Simulation summary

[PBEsol+DMFT] Cr2CoNi5 (space group I4/mmm): calculated electronic band gap = 0.00 eV
[HSE] SrNi2Si (space group Pmmn), (100) facet, 6.0 Å thin film: calculated electronic band gap = 0.00 eV
[LDA] cobalt monosilicide (space group R-3m): calculated electronic band gap = 0.00 eV
[r²SCAN] lithium metazirconate (space group Cmmm): calculated electronic band gap = 4.07 eV [measured: Li2ZrO3 (C2/c): smallest direct gap 5.5 eV (powder, UV-vis diffuse reflectance)]
[r²SCAN+SOC] Sc2RhPd (space group P4/mmm), (110) surface, 11.3 Å film: calculated electronic band gap = 0.00 eV
[N12-SX] Sc4S5Se (space group C2/m), (010) facet, 5.5 Å thin film: calculated electronic band gap = 1.54 eV
[r²SCAN] HfSiSe4 (space group I4_1/a): calculated electronic band gap = 0.16 eV
[HSE] Zn6Sb3AsO12 (space group Pc): calculated electronic band gap = 4.46 eV
[GGA-PBEsol] Sr2CoReO6 (space group P2_1/c), (010) facet, 11.0 Å thin film (remark: not the ground state): calculated electronic band gap = 0.00 eV
[HSE] potassium carbodiimide (space group C2/m), (100) facet, 8.1 Å thin film: calculated electronic band gap = 2.68 eV
[HSE] FeSeS (space group P2_1/c): calculated electronic band gap = 2.24 eV
[MS-B86bl] CSi7 (space group C2/m): calculated electronic band gap = 0.00 eV